formula & space group & measured & functional & remark & volume per atom [Å³/atom] \\
\hline
rhombohedral Ag$_4$Al & R-3m & - & r2SCAN & - & 16.9 \\
PtSeTe & P3m1 & - & PBE & - & 23.5 \\
tetragonal YRu$_2$P$_2$ & I4/mmm & - & PBEsol & - & 15.3 \\
Co & Fm-3m & volume 11.17 Å³/atom (diffraction) & optB88-vdW & - & 10.8 \\
rhombohedral P & - & P (Cmce): volume 19.03 Å³/atom (293 K, diffraction) & PBE+D3(BJ) & - & 14.9 \\
triclinic Fe$_4$SbAs$_3$S$_4$ & P1 & - & PET-OMat-S (machine-learned potential) & - & 15.0 \\
tetragonal RuCoGa$_2$ & P4/mmm & - & MACE-MPA-0 (machine-learned potential) & - & 13.1 \\
tetragonal Bi$_2$O$_2$Se & I4/mmm & volume 18.49 Å³/atom (diffraction) & r2SCAN & - & 18.7 \\
ilmenite CoTiO$_3$ & - & volume 10.31 Å³/atom (diffraction) & r2SCAN & - & 10.2 \\
tetragonal Sn$_3$Si & P-4m2 & - & PBE & - & 32.1 \\
PtPdSi2 & Pmc21 & - & PET-OMat-S (machine-learned potential) & - & 15.2 \\
orthorhombic TaNb & Cmme & - & SevenNet-0 (machine-learned potential) & - & 18.3 \\
Fe2Co3 & I4/mmm & - & PET-OMat-S (machine-learned potential) & - & 11.4 \\
rock-salt NaF & - & volume 12.44 Å³/atom (303 K, diffraction) & PET-MAD-S 1.6 (machine-learned potential) & - & 12.1 \\
cubic In$_3$GaSb$_4$ & P-43m & - & MACE-MPA-0 (machine-learned potential) & - & 34.4 \\
tetragonal RbZrFeAs$_2$ & I-4m2 & - & MACE-MPA-0 (machine-learned potential) & doubtful: it relaxed to a cell whose proportions differ from the given one's by over 8% & 26.4 \\